Calculated properties

trigonal Mg2Cd4Se3Te3 [#156], at 6 GPa / PET-OMAD-S (machine-learned potential) / cell volume per atom 27.5 Å³/atom
hexagonal HfWN2 [#187] / DFT (LDA) / cell volume per atom 10.4 Å³/atom
cubic LaAs [#216] / DFT-PBE / cell volume per atom 39.4 Å³/atom; vs lab value: LaAs (Fm-3m): volume 28.72 Å³/atom (diffraction)
D03 Cu3Sn / PET-OMat-S (machine-learned potential) / cell volume per atom 14.5 Å³/atom; vs lab value: Cu3Sn (Cmcm): volume 14.29 Å³/atom (293 K, diffraction)